DFT results

crystal; space group; case; theory; remark; result; experimental value
InAl₂P₃; -; (010) film, parent-cubic {110} orientation, thickness of about 12 Å, with replacement of the outermost phosphorus by arsenic; HSE06@PBE; -; valence band maximum below the vacuum level 5.7 eV; -
TaNb₂W₄Al; P4/mmm; -; r²SCAN; -; "length of lattice vector a 4.572 Å; unit cell dimension c 6.354 Å"; -
tantalum phosphide; P6̄m2; substitutional lead impurity at the tantalum site, on 1 of 18 sublattice sites; PBE; -; DOS within ~0.4 eV of EF 0.295 states/eV per atom; -
Ti₄PtNi₃Si₄; Pm; neutral silicon vacancy (site 1 of 4), 24-atom simulation cell, with respect to the elemental phases; PBEsol; -; formation energy 4.1 eV; -
ordered AlAs₀.₁₂₅P₀.₁₂₅Sb₀.₇₅; Amm2; -; PET-OMAD-S+D3(BJ) (machine-learned potential); -; "G_VRH 29.69 GPa; aggregate Young's modulus Y (VRH) 76.46 GPa; maximum phonon frequency at Γ (simulation cell) 397.6 cm^-1; ΔE_mix vs. Pmm2 Al₄PSb₃ and Pmm2 Al₄AsSb₃ 0.237 meV atom⁻¹; νH 0.288; empirical-model Hv 4.483 GPa"; -
moganite (SiO2); C2/c; (001) surface, 13.7 Å film; r²SCAN; -; CBM depth below vacuum 4.4 eV; SiO2 (phase not stated): electron affinity 0.9 eV
zinc-blende indium antimonide(110) surface; -; slab thickness = 11.7 Å; BLYP; doubtful: it includes the strain energy of another functional's geometry; surface energy 0.3 J/m²; -
ordered Zr₀.₅Ti₀.₅Se₂; P2/m; sheet, N = 3 layers; LDA; doubtful; DOS within ~0.2 eV of EF 0.206 states/eV per atom; -
ordered In₀.₇₅Ga₀.₂₅Se₀.₅S₀.₅; P3m1; neutral sulfur-on-selenium antisite (site 2 of 2), 32-atom supercell; LDA; -; "calculated largest energy gap near the Fermi level 0.335 eV; calculated E_gap (HOMO-LUMO) 0.335 eV"; -
AlScGaN3; I4mm; (110) surface, 8.6 Å film; PET-OMat-S (machine-learned potential); -; surface energy 0.8 J/m²; -
ordered Cd₀.₇₅Zn₀.₂₅S₀.₅Se₀.₅(010) surface; Cm; slab thickness = 8.3 Å; PBEsol; -; "mean nearest-neighbour (NN) spacing 2.418 Å; extent of the slab's atomic coordinates along the surface normal 6.702 Å; closest atom–atom distance 2.248 Å"; -
α-nickel(II) sulfide(112̄0) surface; -; slab thickness = 5.1 Å; r²SCAN; -; "mean nearest-neighbour (NN) spacing 2.230 Å; extent of the slab's atomic coordinates along the surface normal 3.442 Å; closest atom–atom distance 2.213 Å"; -
rock-salt HfN; Fm-3m; neutral Hf vacancy, 32-atom cell; PBE; -; DOS within ~0.4 eV of EF 0.275 states/eV per atom; -
CsCl-type LiHg(110) surface; -; slab thickness = 6.9 Å; LDA; -; surface energy 0.7 J/m²; -
ordered Hg₀.₂₅Mg₀.₃₇₅Zn₀.₃₇₅S₀.₅Se₀.₅; P1; -; PET-OMat-S+D3(BJ) (machine-learned potential); -; "G_VRH 19.28 GPa; aggregate Young's modulus Y (VRH) 52.08 GPa; maximum phonon frequency at Γ (simulation cell) 363.7 cm^-1; ΔE_mix vs. Cm HgZn₃S₂Se₂ and Cm HgMg₃S₂Se₂ 6.095 meV atom⁻¹; νH 0.350; polycrystalline longitudinal elastic wave velocity vl 4.139 km s⁻¹"; -
CrMn2O6; -; Sb substituting for Cr in a sheet, 1 in 4; PBE; -; workfunction 7.0 eV; -
PdNi; Pmmn; -; SevenNet-0 (machine-learned potential); without LO-TO splitting; top zone-centre optical mode 215 cm^-1; -
wurtzite GaP; P63mc; (10-10) surface, 13.4 Å film; revPBE; -; calculated bandgap energy 1.5 eV; GaP (P63mc): band gap 2.19 eV (nanostructure, film, 10 K, photoluminescence excitation)
Sb₂Se₂Te; R3̄m; sheet, 1 ML; r2SCAN+D4; -; CBM depth below vacuum 4.6 eV; -
GeSi5N8; I-4; neutral Ge-on-Si antisite (site 2 of 2), 28-atom cell, from the pure elements; LAK; doubtful: it includes the strain energy of another functional's geometry; formation energy 2.8 eV; -
MoB4; Immm; (110) surface, 12.6 Å film; PBE; -; workfunction 5.0 eV; -
cuprous oxide(111) surface; Pn3̄m; slab thickness = 9.8 Å; PBE+U+D3(BJ); -; calculated bandgap energy 0.9 eV; bulk Cu2O (Pn-3m): band gap 2.1 eV (298 K)
ZrSiC₂; P6₃mc; substitutional bismuth impurity at the zirconium site, on 1 of 8 sublattice sites; PET-MAD-S 1.6 (machine-learned potential); -; substitution energy E_sub 4.5 eV; -
1T-hafnium diselenide; P3̄m1; -; HSE06@PBE; -; calculated bandgap energy 1.0 eV; band gap 1.13 eV (1T octahedral layered)